Calculated properties

ordered Hf0.75Zr0.25O2 (Amm2) (under +2.25% shear between [010] and [100]) was studied in GGA-PBE, where its strain energy equals 2.986 meV/atom and its stress in shear equals 3.749 GPa. Within GGA-PBEsol, LaBiRu2O6 (R32) (under an applied pressure of 7.5 GPa) is found to have a lattice parameter along the a axis of 5.698 Å, a lattice parameter c of 12.37 Å, a volumetric mass density of 9.251 g/cm³, a mean nearest-neighbour distance of 2.072 Å and a mean distance between the ruthenium site and the 6 closest atoms of 2.012 Å. Within rev-vdW-DF2, RbLaS2 (R-3m) ((10-10)-plane biaxial strain: -2.4%) is found to have a theoretical E_g (direct) of 2.677 eV. InGaN2 (P3m1) (+1.5% biaxial strain in the (0001) plane, other dimensions held) was studied in r²SCAN, where its theoretical bandgap energy equals 0.59 eV. Experimentally, In0.5Ga0.5N (alloy, wurtzite, P63mc) has a band gap of 1.75 eV (film, 295 K, optical absorption). HfTi2Nb3N6 (C2/m) (under uniaxial strain of +2% in the [001] direction) was studied in GGA-PBEsol, where its V/N equals 10.4 Å³/atom. MoMn3O8 (P2/m) ((001)-plane biaxial strain: +2%) was studied in GGA-PBE, where its longest Mn–X distance (X = first-shell neighbor) equals 1.988 Å and its strain component in the direction normal to (001) equals -2.074 %. Within SevenNet-l3i5 (machine-learned potential), Pd (Fm-3m) is found to have a G_VRH of 53.13 GPa, an E_Hill of 144.0 GPa, an elastic stiffness coefficient c11 of 204.0 GPa, an elastic stiffness coefficient c12 of 147.3 GPa, an elastic stiffness coefficient c44 of 80.80 GPa and a Poisson's ratio (Voigt–Reuss–Hill average) of 0.355. Experiment gives it a shear modulus of 43 GPa (polycrystal, coarse-grained, fully dense), a Young's modulus of 121 GPa, a C11 of 227.1 GPa (cubic, single crystal), a C12 of 176 GPa (cubic, single crystal), a C44 of 71 GPa (single crystal) and a Poisson's ratio of 0.39 (296 K, annealed). Within GGA-PBE, LaFe3Sn2 (P6/mmm) is found to have a lattice parameter along the a axis of 5.646 Å, a lattice parameter c of 4.236 Å, a volumetric mass density of 7.723 g/cm³, a mean nearest-neighbour distance of 2.770 Å, a shortest bond length from Sn to its first coordination sphere of 2.672 Å and a longest Sn–X distance (X = first-shell neighbor) of 2.672 Å. Within MACE-MPA-0 (machine-learned potential), NaTmO2 (I41/amd) (+3% biaxial strain in the (001) plane) is found to have a strain energy of 16.27 meV/atom and an average in-plane normal stress (+ tensile, − compressive) of 6.265 GPa. MoReTe4 (P-6m2) (under an applied pressure of 3 GPa) was studied in GGA-PBE (remark: doubtful), where its largest on-site spin moment equals 0.448 μB. Within GGA-PBEsol, SrCoNO2 (P4/mmm) (under uniaxial strain of +0.8% in the [110] direction) is found to have a lattice parameter along the a axis of 4.007 Å, a lattice parameter c of 3.431 Å, a volumetric mass density of 5.805 g/cm³, a mean nearest-neighbour distance of 2.015 Å, a shortest bond length from Co to its first coordination sphere of 1.715 Å and a longest Co–X distance (X = first-shell neighbor) of 1.715 Å. Within GGA-PBE, CsPbI3 (Pm-3m) (fixed CsPbBr3 cell) is found to have a mean nearest-neighbour distance of 3.254 Å and a mean distance between the iodine site and the 2 closest atoms of 3.005 Å. NbPtSi (F-43m) was studied in GGA-PBE (remark: without LO-TO splitting), where its top zone-centre optical mode equals 237 cm-1. Within B3LYP, Ag2In2SeTe3 (C2) is found to have a theoretical E_g (direct) of 1.277 eV. Within GGA-PBE, Nb2TiVO8 (Cm) (remark: doubtful: it includes the strain energy of another functional's geometry) is found to have a formation energy of -2.74 eV/atom. Within PET-MAD-S 1.6 (machine-learned potential), ordered Ge0.5Si0.5O2 (Imm2) (under an applied pressure of 7.5 GPa) is found to have a V/N of 15.5 Å³/atom.